Compound; Space group; System; Functional; Remark; Result; experimental value
calcium monophosphide (CaP); P-62m, no. 189; -; r2SCAN+rVV10; -; "calculated largest E_g near the Fermi energy 0.580 eV; calculated E_LUMO − E_HOMO 0.580 eV"; -
La5YAg4; P4/mmm, no. 123; -; PBEsol; -; mean density of states in a window of roughly ±0.2 eV centred on E_F 1.210 states/eV per atom; -
InAl3As3Bi; Cm, no. 8; -; HSE06; -; calculated VBM–CBM gap 0.4 eV; -
Sr2CuGaO3S(100) slab; P4/nmm, no. 129; 9.6 Å thick; HSE12; -; calculated smallest direct gap 1.480 eV; bulk Sr2CuGaO3S (P4/nmm): band gap = 2.43 eV (powder, diffuse reflectance)
Ag2Zn2TeO6(010) slab; C2/m, no. 12; 13.8 Å thick; r2SCAN; -; ionization potential (IP) 5.2 eV; -
MgHgZn4Te6; P3m1; -; PET-OMAD-S (machine-learned potential); -; B_0 44 GPa; -
stannite copper cadmium tin sulfide; I-42m, no. 121; substitutional Fe on the Cu site, 1/8 substitution; PBEsol; -; "total magnetic moment per cell 3.074 Bohr magnetons; largest atomic spin magnetic moment 2.629 Bohr magnetons"; -
Y5Ir4In(110) slab; P4/mmm, no. 123; 4.7 Å thick; PET-OMAD-S (machine-learned potential); -; surface energy per unit area 1.1 J m-2; -
ZnSnAsSb(010) slab; Cc, no. 9; 8.6 Å thick; HSE06; -; E_vac − E_CBM 4.2 eV; -
CrBO4; I-4, no. 82; -; HSE06; -; calculated VBM–CBM gap 2.4 eV; -
In2GaP2As(010) slab; Cm, no. 8; 10.2 Å thick; HSE06; -; ionization potential (IP) 5.5 eV; -
BeAg2SiTe4; Fmm2, no. 42; -; PBEsol; -; volume per atom 27 Å^3/atom; -
Ta3WC3; R3m, no. 160; neutral interstitial O atom, 28-atom simulation cell; r2SCAN; -; mean density of states in a window of roughly ±0.4 eV centred on E_F 0.346 states/eV per atom; -
PdTeI2; P21/m, no. 11; -; r2SCAN+D3(BJ); doubtful: this method may have relaxed the cell to another structure than the given one; mean density of states in a window of roughly ±0.2 eV centred on E_F 0.072 states/eV per atom; -
TaNb2WS8; R3m, no. 160; neutral vacant S site (site 6 of 8), 36-atom simulation cell; r2SCAN+SOC; -; mean density of states in a window of roughly ±0.4 eV centred on E_F 0.463 states/eV per atom; -
Mn3Ga2Al2; C2/m, no. 12; -; r2SCAN; -; "unit-cell parameter a 8.432 Å; cell parameter along the b axis 3.726 Å; c-axis lattice parameter 6.300 Å; volumetric mass density 6.124 g/cm³; mean nearest-neighbour (NN) spacing 2.610 Å; angle between the a and c axes of the conventional cell 101.0 deg"; -
CsCl-type TmAu; Pm-3m; -; WC; -; "mean density of states in a window of roughly ±0.2 eV centred on E_F 4.163 states/eV per atom; average electron speed at the Fermi level 1.090 10⁵ m/s; spin polarization near the Fermi level -85.08 %; largest atomic spin magnetic moment 1.355 Bohr magnetons"; -
BaMnIrAs2; I-4m2, no. 119; -; SevenNet-0 (machine-learned potential); not the ground state; B_0 55 GPa; -
In2HfO5; Cmcm; (001) surface, 5.4 Å film; MVS; -; ionization potential (IP) 5.4 eV; -
WFeIr6; P4/mmm; Ag substituting for Ir (site 2 of 2), 1 in 24; HSE06; doubtful: it includes the strain energy of another functional's geometry; ΔE_sub 1.9 eV; -
TiCoSn; Pnma, no. 62; -; r2SCAN; -; mean density of states in a window of roughly ±0.4 eV centred on E_F 0.530 states/eV per atom; -
YTaN2O(100) slab; Pnma, no. 62; 5.7 Å thick; r2SCAN; -; calculated smallest direct gap 2.550 eV; bulk YTaN2O (alloy, Pnma): band gap = 2.1 eV (diffuse reflectance)
MnFe3Ni(110) slab; I4mm, no. 107; 3.9 Å thick; HSE06; doubtful; vacuum work function 4.4 eV; -
permingeatite (Cu3SbSe4); -; substitutional Ag on the Sb site, 1/4 substitution; r2SCAN; -; "unit-cell parameter a 5.641 Å; c-axis lattice parameter 11.22 Å; average of the 4 shortest interatomic distances from the doping site 2.561 Å; change in cell volume per atom -1.441 %"; -
Ta3Ru; Fm-3m, no. 225; substitutional Fe on the Ru site, 1/8 substitution; r2SCAN+rVV10; -; ΔE_sub 1.6 eV; -
L12 lanthanum tristannide; -; -; PBEsol; -; unit-cell parameter a 4.731 Å; a = 4.774 Å (quoted from Gambino et al.)
K3ScH2F4; C2/m, no. 12; -; PBEsol; -; enthalpy of formation -2.3 eV/atom; -
2H-barium nickelate; -; substitutional Mg on the Ni site, 1/6 substitution; PBEsol; -; "total magnetic moment per cell 1.945 Bohr magnetons; largest atomic spin magnetic moment 0.222 Bohr magnetons"; -
C54 TiSi2; Fddd; W substituting for Si, 1 in 24; PET-OMat-S (machine-learned potential); -; ΔE_sub 1.7 eV; -
HgZnO2; R-3m, no. 166; -; HSE06; -; calculated VBM–CBM gap 2.2 eV; -
HfPd; Cmcm, no. 63; substitutional Pt on the Pd site, 1/12 substitution; r2SCAN; -; mean density of states in a window of roughly ±0.4 eV centred on E_F 0.578 states/eV per atom; -
Ca3Cu3Zn8; C2/m, no. 12; neutral vacant Cu site (4-fold site), 28-atom simulation cell; r2SCAN; -; "avg. 1NN radial relaxation around the defect (+ outward, − inward) -0.097 Å; greatest distance moved by any host atom 0.264 Å"; -